## hexagonal MoSiC2 (P63mc)
PET-OMAD-S (machine-learned potential) results
incompressibility: 211 GPa

## rhombohedral ordered Cd0.5Hg0.5Se0.5Te0.5 (R3m), Cl on the Se site, 1 in 7
DFT-PBE results
ΔE_sub: 0.03 eV

## orthorhombic ordered InP0.25As0.75 (Pmm2)
AM05 results
theoretical band gap: 0.00 eV

## rhombohedral BiSbSTe2 (R3m)
PET-OMAD-S+D3(BJ) (machine-learned potential) results
remark: without LO-TO splitting
highest phonon wavenumber at q = 0 (without LO–TO splitting): 239 cm^-1

## monoclinic CdSiO3 (Cm)
MACE-MPA-0 (machine-learned potential) results
cell volume per atom: 11.7 Å3/atom
experiment: CdSiO3 (P21/c): volume = 12.62 Å³/atom (293 K, diffraction)

## Ge2STe (Cm)
HSE03 results
theoretical minimum direct energy gap: 0.627 eV

## monoclinic ordered Cd0.75Hg0.25S0.5Se0.5 (Cm), (010)-oriented surface, 10.8 Å film
DFT-PBE results
average nearest-neighbor distance ⟨d_NN⟩: 2.566 angstrom
film thickness t from the outermost nuclear positions: 9.152 angstrom
smallest interatomic separation: 2.456 angstrom

## B2 TiRu (Pm-3m)
DFT-PBE results
density of electronic states g(E) within roughly 0.4 eV on either side of the Fermi level: 0.298 states/eV per atom

## rock-salt HfC (Fm-3m), (001) surface, 20.7 Å film
DFT-PBE results
electron work function: 4.22 eV
experiment: HfC (Fm-3m): work function = 3.4 eV

## Cd3SeTe2 (I-4m2), (100) surface, 4.5 Å film
DFT-HSE06 results
theoretical minimum direct energy gap: 2.617 eV

## tetragonal TaYO4 (I-4m2), neutral vacancy on the O sublattice (next to 1 Ta and 2 Y), 30-atom cell
optB88-vdW results
remark: doubtful: the k-mesh, or the interpolation on it, may be too coarse
theoretical largest eigenvalue gap in the neighborhood of the Fermi level: 2.503 eV
experiment: undoped TaYO4 (phase not stated): optical gap = 5.0 eV (luminescence excitation spectrum)

## rhombohedral Ga3ScO6 (R3)
WC results
remark: doubtful: it includes the strain energy of another functional's geometry
energy of mixing ΔE_mix (reference states: Sc2O3 and Ga2O3, both in space group R-3c): 22.22 meV atom⁻¹